DFT results

Al3Sr2BaGe3H3 (No. 146) | PBEsol | energy of formation -0.55 eV/atom
Al2AgCuS4 (No. 82) | r2SCAN+D3(BJ) (remark: doubtful: it includes the strain energy of another functional's geometry) | energy of formation -0.97 eV/atom
AgTi (No. 129) | PBE | energy of formation -0.04 eV/atom; vs lab value: formation enthalpy -3.199 kJ/mol (powder, direct synthesis calorimetry)
B1 hafnium monocarbide | SCAN | energy of formation -1.09 eV/atom; vs lab value: formation enthalpy -208 kJ/mol, or -1.08 eV/atom (NaCl-type)
α-beryllium sulphate | PBEsol | energy of formation -1.96 eV/atom; vs lab value: formation enthalpy -1201 kJ/mol (powder, 298.15 K, evaluated thermochemical table)
InTi2N (No. 194) | r²SCAN | energy of formation -1.22 eV/atom
TiNbCo6 (P-6m2) | BLYP (remark: doubtful: it includes the strain energy of another functional's geometry) | energy of formation -0.14 eV/atom
Nb2TaHfN4 (No. 99) | r²SCAN | energy of formation -1.29 eV/atom